Computed values

At the SevenNet-0 (machine-learned potential) level, the Cu-Co-Al compound Cu4CoAl5 (space group P4/mmm, tetragonal) (remark: doubtful: it relaxed to a cell whose proportions differ from the given one's by over 8%; without LO-TO splitting) shows a highest optical phonon frequency at Γ of 304 cm^-1.
When Rh (Fm-3m) at ambient pressure is measured, the volume is 13.75 Å³/atom (diffraction). According to DFT-r2SCAN, Rh (rhodium) (space group R-3m, rhombohedral) (at 1.5 GPa) has an atomic volume of 13.7 Å3/atom.
According to HSE06+BSE, the zinc magnesium tungsten oxide Zn2MgWO6 (space group P2_1/c, monoclinic) has a lowest direct exciton binding energy of 1.076 eV, an energy of the lowest optically active exciton of 3.559 eV, a lowest photon energy hν with α ≥ 10 μm⁻¹ of 3.564 eV, a 589 nm reflectivity of 16.54 % and an index of refraction n for 589 nm light of 2.371.
At the r2SCAN+rVV10 level, Ti2SiSbTe2 (space group P-4m2, tetragonal) shows a D(E) averaged from about 0.2 eV below to about 0.2 eV above EF of 0.354 states/eV per atom.
When CaV2O6 (C2/m) is measured, a = 10.063, b = 3.674, c = 7.04 Å (powder, synchrotron X-ray diffraction, on the paper's own axes). According to DFT-r2SCAN, CaV2O6 (calcium metavanadate) (space group C2/m, monoclinic) (uniaxial strain ∥ [010]: -0.5%) has a lattice parameter along the a axis of 10.12 angstrom, a lattice constant b of 3.624 angstrom, a unit-cell parameter c of 7.161 angstrom, a ρ of 3.093 g cm⁻³, a ⟨dNN⟩ of 1.780 angstrom and a minimum first-shell distance around Ca of 2.330 angstrom.
At the r2SCAN+SOC level, CuAuSn (space group I4/mmm) shows a D(E) averaged from about 0.2 eV below to about 0.2 eV above EF of 0.289 states/eV per atom.
At the r2SCAN+SOC level, the rubidium lead telluride Rb2Pb3Te5 (space group C2/m, monoclinic) (remark: doubtful: it includes the strain energy of another functional's geometry) shows a formation energy from the elements of -0.61 eV atom⁻¹.
At the r2SCAN+D3(BJ) level, W2V2STe7 (space group P3m1, trigonal) shows a ρ of 7.866 g cm⁻³, a ⟨dNN⟩ of 2.659 angstrom, a lattice parameter along the a axis of 3.520 angstrom, a unit-cell parameter c of 27.43 angstrom and a mean bond length between the W site and its 6 nearest neighbours of 2.720 angstrom.
According to DFT-HSE06, the barium cobalt copper nitride Ba2CoCuN2 (space group Pmmm, orthorhombic) has an atomic volume of 19.5 Å3/atom.
At the DFT-HSE06 level, the silver indium fluoride Ag5InF8 (space group C2/m, monoclinic) shows a theoretical direct gap Eg,dir of 2.312 eV.
According to vdW-DF3-opt2, SbCl5 (antimony pentachloride) (space group P2_1/c, monoclinic) (at 1 GPa) has a conduction-band effective mass of 0.78 m0.
At the EAM (force field) level, ordered TaW4.5Mo0.5 (space group P-3m1, trigonal) shows an atomic volume of 16.1 Å3/atom.
At the OFR2 level, In2AgAu3Sn3 (space group P3m1) (+4.5% shear strain between [11-20] and [0001]) shows a theoretical band gap Eg of 0.00 eV.
According to DFT-HSE06, the strontium calcium copper oxide SrCaCu4O4 (space group I-4m2, tetragonal) (+6.75% [100]/[001] shear strain) has a ⟨dNN⟩ of 1.948 angstrom.
At the DFT (LDA) level, an ultrathin sheet of ordered In0.75Ga0.25Te (uniaxially strained by +1.5% along a shortest lattice vector, transverse dimensions unchanged) shows a conduction-band effective mass of 0.15 m0.
At the B3LYP level, NaIn3Sb2Te2 (space group P-4m2, tetragonal) (at the lattice parameters of AgIn3Sb2Te2) shows a theoretical band gap Eg of 1.39 eV.
At the DFT (LDA) level, 4Hb-tantalum disulfide (under biaxial strain of +1.5% in the (0001) plane, other dimensions fixed) shows a D(E) averaged from about 0.4 eV below to about 0.4 eV above EF of 0.550 states/eV per atom.
At the DFT-r2SCAN level, NaZnCoH6 (space group P312) (remark: without LO-TO splitting) shows a highest optical phonon frequency at Γ of 1901 cm^-1.
According to DFT-HSE06, Ga2SiSe (space group I-42d, tetragonal) (+3% [100]/[001] shear strain) has a theoretical direct gap Eg,dir of 1.809 eV, a median energy of optical transitions of 4.593 eV, an E_strain of 3.243 meV/atom and a τ of 1.420 GPa.
According to DFT-PBEsol, the W-Al compound WAl8 (space group I4/mmm, tetragonal) has a ρ of 4.694 g cm⁻³, a ⟨dNN⟩ of 2.728 angstrom, a lattice parameter along the a axis of 8.710 angstrom, a unit-cell parameter c of 3.727 angstrom and a mean bond length between the W site and its 12 nearest neighbours of 2.759 angstrom.
According to DFT-HSE06, FrKCuAuTe2 (space group P3m1, trigonal) has a theoretical band gap Eg of 0.30 eV.
At the DFT (LDA) level, the lead cadmium selenide PbCdSe2 (space group Pmmn, orthorhombic) (remark: doubtful: the gap is so narrow that the bands may be inverted) shows a directionally averaged hole effective mass (harmonic mean) of 0.147 m0.
At the HLE17 level, In4S2Se3Te (space group Pm, monoclinic) (at 4.5 GPa) shows a lowest photon energy hν with α ≥ 10 μm⁻¹ of 2.022 eV, a 589 nm reflectivity of 31.84 %, an index of refraction n for 589 nm light of 3.506, a k (589 nm) of 0.523, an index of refraction n for 193 nm light of 1.941 and a k (193 nm) of 1.884.
At the DFT-PBEsol level, Ag6SbNbS8 (space group P-4m2, tetragonal) shows an atomic volume of 28.4 Å3/atom.
According to DFT-r2SCAN, the lanthanum indium germanide La3In4Ge2 (space group C2/m, monoclinic) has a D(E) averaged from about 0.2 eV below to about 0.2 eV above EF of 0.357 states/eV per atom, a modulus of rigidity (Hill average) of 36.92 GPa, a modulus of elasticity (Hill average) of 91.14 GPa, an isotropic Poisson ratio (VRH) of 0.234, a polycrystalline longitudinal sound velocity of 3.969 km s⁻¹ and a shear sound speed (polycrystalline) of 2.338 km s⁻¹.
As measured, SnI4 (Pa-3) has an optical gap of 2.6 eV (film, UV-vis absorption). At the PBEsol+D3 level, SnI4 (tin(IV) iodide) (space group I-42m, tetragonal) shows a theoretical band gap Eg of 1.62 eV.
Experiment gives HfTiO4 (orthorhombic, Pbcn) an optical gap of 3.42 eV (nanostructure, nanocrystalline sputtered film, allowed indirect transition, optical transmission). At the vdW-DF2 level, HfTiO4 (space group P-421m) (-1.6% biaxial strain in the (001) plane) shows a theoretical band gap Eg of 2.37 eV.
At the DFT-HSE06 level, SnSi4C (space group P3m1, trigonal) (remark: doubtful: it includes the strain energy of another functional's geometry) shows a formation energy from the elements of 0.34 eV atom⁻¹.
According to MACE-MPA-0 (machine-learned potential), the cerium iridium cobalt silicide CeIrCoSi2 (space group F222, orthorhombic) has an atomic volume of 16.2 Å3/atom.
At the DFT-PBEsol level, the rubidium lithium rhodium fluoride RbLiRhF6 (space group P312, trigonal) shows a formation energy from the elements of -2.20 eV atom⁻¹.
At the PET-MAD-S 1.6 (machine-learned potential) level, Ba6MgPbO2 (space group Fm-3m) (+2% biaxial strain in the (001) plane) shows an atomic volume of 34.4 Å3/atom.
According to HSE12s, the magnesium lead manganese telluride MgPbMn2Te4 (space group R3m, rhombohedral) (at the lattice parameters of MgHgMn2Te4) has a largest atomic spin magnetic moment of 4.723 Bohr magnetons.